Computed values

Experiment gives Na3Li(SO4)2·6H2O (R3c) a = 8.44, c = 30.19 Å. We ran HSEsol on Na3Li(SO4)2·6H2O (R3c) and found that its length of lattice vector a is 8.345 angstrom and its c-axis lattice parameter is 29.925 angstrom. In experiments on LaPO4 (P21/c), a = 6.839, b = 7.075, c = 6.508 Å (monazite, P21/n setting, powder XRD, on the paper's own axes). We ran HSE06 on monoclinic LaPO4 and found that its length of lattice vector a is 6.497 angstrom, its lattice constant b is 7.103 angstrom, its c-axis lattice parameter is 8.273 angstrom and its interaxial angle β is 126.01 degrees.